Simulation summary

Calculations on SrRuP in P4/nmm (-2.4% biaxial strain in the (001) plane) with PBEsol (remark: without LO-TO splitting) yield an ω_max(Γ) of 381 1/cm. Calculations on ordered Ti0.5Zr0.5C in R-3m with MACE-MPA-0 (machine-learned potential) (remark: without LO-TO splitting) yield an ω_max(Γ) of 665 1/cm. Calculations on RuCo2Ga in Fm-3m with HISS (remark: without LO-TO splitting) yield an ω_max(Γ) of 239 1/cm. With HSE06, we obtain for ordered Hg0.5Zn0.5S in P3m1 (remark: without LO-TO splitting) an ω_max(Γ) of 331 1/cm. With PBEsol, we obtain for BaRh2GaAs in I4mm (-1% (100) biaxial strain) (remark: without LO-TO splitting) an ω_max(Γ) of 270 1/cm. Calculations on Sr3AlO in Pm-3m with LDA (remark: without LO-TO splitting) yield an ω_max(Γ) of 256 1/cm. Calculations on Ba2PtAgN in P4/mmm with HSE06 (remark: without LO-TO splitting) yield an ω_max(Γ) of 756 1/cm. Calculations on wurtzite GaAs in P63mc (+3% biaxial strain in the (11-20) plane) with GFN1-xTB (tight binding) (remark: without LO-TO splitting) yield an ω_max(Γ) of 208 1/cm. In experiments on GaAs (P63mc), the highest zone-centre phonon is 267 cm⁻¹ (nanostructure, Raman scattering at room temperature). With vdW-DF3-opt2, we obtain for HfTi2 in P6/mmm (lattice parameters set to HfZr2 values) (remark: without LO-TO splitting) an ω_max(Γ) of 135 1/cm. Calculations on K2ThSb2 in P-3m1 with r2SCAN (remark: without LO-TO splitting) yield an ω_max(Γ) of 144 1/cm. Calculations on ordered HfS1.25Te0.75 in Pm (under uniaxial strain of +1.6% in the [100] direction, other dimensions fixed) with rVV10 (remark: without LO-TO splitting) yield an ω_max(Γ) of 298 1/cm. Calculations on V2Pt3Zn in P4/mmm (-0.75% uniaxial strain along [001]) with SevenNet-l3i5 (machine-learned potential) (remark: without LO-TO splitting) yield an ω_max(Γ) of 275 1/cm. With r2SCAN, we obtain for AlNbO4 in P21212 (remark: without LO-TO splitting) an ω_max(Γ) of 837 1/cm. Calculations on ordered Ga0.25Al0.75N in P-43m (at a pressure of 5 GPa) with r2SCAN (remark: without LO-TO splitting) yield an ω_max(Γ) of 745 1/cm. Calculations on In2AlBAs4 in Amm2 (at a pressure of 2 GPa) with PET-OMAD-S (machine-learned potential) (remark: without LO-TO splitting) yield an ω_max(Γ) of 548 1/cm. Calculations on Pb2SnSe2Te in P3m1 with LDA (remark: without LO-TO splitting) yield an ω_max(Γ) of 154 1/cm. With MACE-MPA-0 (machine-learned potential), we obtain for Ta2ZrWC2 in P3m1 (remark: without LO-TO splitting) an ω_max(Γ) of 475 1/cm. With HSE06, we obtain for Ba3Sc2Cu2O5S2 in I4/mmm (remark: without LO-TO splitting) an ω_max(Γ) of 719 1/cm. Calculations on CaS2 in Immm with LC-ωPBE (remark: without LO-TO splitting) yield an ω_max(Γ) of 552 1/cm. Calculations on SiO2 in C2 (-0.8% (010) biaxial strain) with HISS (remark: without LO-TO splitting) yield an ω_max(Γ) of 1266 1/cm. In experiments on unstrained SiO2 (rutile (stishovite), P42/mnm), the highest zone-centre phonon is 967 cm⁻¹ (Raman scattering). Calculations on ScGaAl2N4 in P-42m (+0.5% (001) biaxial strain) with PBEsol (remark: without LO-TO splitting) yield an ω_max(Γ) of 696 1/cm. Calculations on TiSn2C3 in P63mc with PET-MAD-S 1.6+D3(BJ) (machine-learned potential) (remark: without LO-TO splitting) yield an ω_max(Γ) of 707 1/cm. With PBEsol, we obtain for HfZr2SiC4 in P3m1 (-1.5% biaxial strain in the (11-20) plane) (remark: without LO-TO splitting) an ω_max(Γ) of 766 1/cm. Calculations on Pb5GeSe6 in C2/m with MACE-MPA-0 (machine-learned potential) (remark: without LO-TO splitting) yield an ω_max(Γ) of 142 1/cm.